iron(II) aluminate (FeAl2O4) (I41/amd, tetragonal) | r²SCAN+U | rate of change of the top mode's frequency with pressure 4.5 cm-1/GPa | mode Grüneisen parameter γ of the highest optical phonon 1.18 | minimum mode Grüneisen parameter for frequencies at or above 50 cm-1 0.03 | bulk modulus of elasticity 206 GPa [measured: FeAl2O4 (normal spinel, Fd-3m): bulk modulus 193.9 GPa (literature compression study)]
SrP3 (C2/m) | r2SCAN | rate of change of the top mode's frequency with pressure 4.2 cm-1/GPa | mode Grüneisen parameter γ of the highest optical phonon 0.47 | minimum mode Grüneisen parameter for frequencies at or above 50 cm-1 0.37 | bulk modulus of elasticity 50 GPa